Calculated properties

Within r²SCANh, zinc blende GaN in #216 is found to have a calculated widest gap near the Fermi level of 2.890 eV and a calculated gap between filled and empty levels of 2.890 eV. As measured, it has a band gap of 3.27 eV (sphalerite). Within PET-OMAD-S (machine-learned potential), the Nᵢ⁰ defect in trigonal Ag₅Cu₄ in #164 (36-atom host supercell, Cu-rich regime) is found to have a formation energy of 0.8 eV. InAs in P42/mnm was studied in MACE-MPA-0 (machine-learned potential), where its volume equals 31 Å³ per atom. When InAs (F-43m) is measured, the volume is 27.79 Å³/atom (diffraction). the trigonal GaAlAs₂ (112̄0) surface in #164 (7.5 Å thick film) was studied in HSE06, where its work function equals 5.7 eV. The Mo_W defect in hexagonal WPt₃ in #194 (1 out of 6) was studied in HSE06 (remark: doubtful: it includes the strain energy of another functional's geometry), where its substitution energy equals 0.0 eV. The Ga_In defect (site 7 of 7) in monoclinic In₇P₂As₄Sb in #8 (1 out of 21) was studied in r²SCAN+SOC (remark: doubtful: it includes the strain energy of another functional's geometry), where its substitution energy equals 0.0 eV. monoclinic SnGeSeTe in #9 was studied in PBEsol, where its volume equals 27 Å³ per atom. The Mn_Ge defect in tetragonal Hf₃Ge₂ in #127 (1 out of 12) was studied in r2SCAN, where its lattice constant a equals 7.141 Å, its lattice constant c equals 3.684 Å, its mean distance from the doped site to its 9 nearest neighbours equals 2.777 Å and its change in volume per atom equals 0.185 %.